DFT results

compound	symmetry	system	functional	volume per atom [Å³ per atom]	experiment
PdPt2Rh	#123	-	PET-OMat-S (machine-learned potential)	15.1	-
AlGa3P4	#160	-	PET-OMAD-S+D3(BJ) (machine-learned potential)	19.7	-
MoWTaNb	#47	-	PET-MAD-S 1.6 (machine-learned potential)	16.9	-
Zn3CdSeTe3	#38	+1% biaxial strain in the (010) plane	LDA	27.7	-
LuScTe2BrCl	Pmm2	-3% biaxial strain in the (001) plane	PET-OMAD-S+D3(BJ) (machine-learned potential)	26.9	-
TiMoSSe3	P3m1	-	vdW-DF3-opt2	20.3	-
strontium orthogermanate (Sr2GeO4)	#139	-	rigid-ion Morse (force field)	13.1	-
CuNaC2	#123	-	HSE06	17.7	-
InGa3AsBi3	#38	-	r2SCAN	31.1	-
PdSi2	#225	-	PET-OMAD-S (machine-learned potential)	15.9	-
Zn2AgAu3	#123	-	AM05	15.9	-
akimotoite (MgSiO3)	R-3	+3% uniaxial strain along [0001]	rigid-ion Morse (force field)	9.5	unstrained MgSiO3 (R-3): volume 8.75 Å³/atom (diffraction)
barium calcium tungsten oxide (Ba2CaWO6)	#12	-2% uniaxial strain along [001]	r2SCAN	14.7	unstrained Ba2CaWO6 (I4/m): volume 14.76 Å³/atom (diffraction)
CuSrO2	#65	-	HSE06	13.2	-
SnCdPb2S4	#160	-	r2SCAN	24.5	-
Al2GaInN4	#38	-1.5% biaxial strain in the (001) plane	r2SCAN	11.7	-